When C4H8N2OS (P21/c) at ambient pressure is measured, the volume is 10.29 Å³/atom (298 K, diffraction).
Task: estimate the HSE06+D3(BJ) result for monoclinic C4H8N2OS in P2_1/c (under 2 GPa).
Answer: volume 8.5 Å³/atom